DFT results

| Crystal | Symmetry | Case | Functional | Volume [Å³ per atom] | experiment |
|---|---|---|---|---|---|
| CsRbCa$_{2}$As$_{2}$ | P4mm, tetragonal | - | r2SCAN+SOC | 36.2 | - |
| YAuCu | I4mm, tetragonal | - | HSE12s | 19.7 | - |
| Ni$_{3}$AgAu$_{2}$In$_{6}$ | R$\bar{3}$, rhombohedral | - | PBEsol | 19.3 | - |
| A15 V$_{3}$Au | - | - | vdW-DF3-opt2 | 14.1 | V3Au (Pm-3m): volume 15.57 Å³/atom (diffraction) |
| TaTiMo$_{10}$ | C2/m, monoclinic | - | EAM (force field) | 15.9 | - |
| Zr2WNi | P4/mmm | - | SevenNet-l3i5 (machine-learned potential) | 17.7 | - |
| Si$_{3}$Ni$_{2}$ | I4/mmm, tetragonal | - | BEEF-vdW | 12.3 | - |
| LaAuZnAl$_{2}$ | I$\bar{4}$m2, tetragonal | - | PET-MAD-S 1.6 (machine-learned potential) | 20.3 | - |
| KNa2Au3SbP | R3m | - | r2SCAN | 25.0 | - |
| GaAg$_{3}$ | Pm$\bar{3}$m, cubic | - | r2SCAN | 16.9 | - |
| Ag$_{2}$H$_{6}$N$_{2}$IBr | Pm, monoclinic | - | r2SCAN | 15.3 | - |
| monoclinic NiP$_{2}$ | C2/c, monoclinic | (010) plane strained biaxially by -1.5% | r2SCAN | 14.3 | unstrained NiP2 (C2/c): volume 14.59 Å³/atom (diffraction) |
| Ca2HfZrO6 | C2/m | - | PBEsol | 12.4 | - |
| CsAuF4 | Immm | - | SevenNet-0 (machine-learned potential) | 20.7 | - |
| Ba$_{2}$ScO$_{3}$F | P4/nmm, tetragonal | - | PBEsol | 16.3 | - |
| Tl3In2Cl2Br3 | Cm | -1.2% biaxial strain in the (001) plane | HSE06 | 36.1 | - |
| Mo$_{3}$RuCN | C2, monoclinic | - | SOGGA | 11.7 | - |
| MoMn$_{2}$Al | Fm$\bar{3}$m, cubic | - | PET-OMat-S (machine-learned potential) | 12.8 | - |
| Cr2Ta2C3 | C2/m | +3% biaxial strain in the (010) plane | SevenNet-l3i5 (machine-learned potential) | 11.3 | - |
| BaSi2 | P63mc | - | PET-MAD-S 1.6 (machine-learned potential) | 26.6 | BaSi2 (P-3m1): volume 25.20 Å³/atom (diffraction) |
| Ba$_{3}$CaO$_{4}$ | Cmmm, orthorhombic | - | r2SCAN+D3(BJ) | 19.2 | - |
| Hg$_{2}$GeSiBi$_{4}$ | I$\bar{4}$, tetragonal | - | AM05 | 34.4 | - |
| In$_{5}$Ga$_{2}$P$_{3}$As$_{4}$ | R3m, rhombohedral | - | PET-OMAD-S (machine-learned potential) | 25.5 | - |
| rhombohedral AuMg2N | R3m, No. 160 | - | PBEsol | 14.2 | - |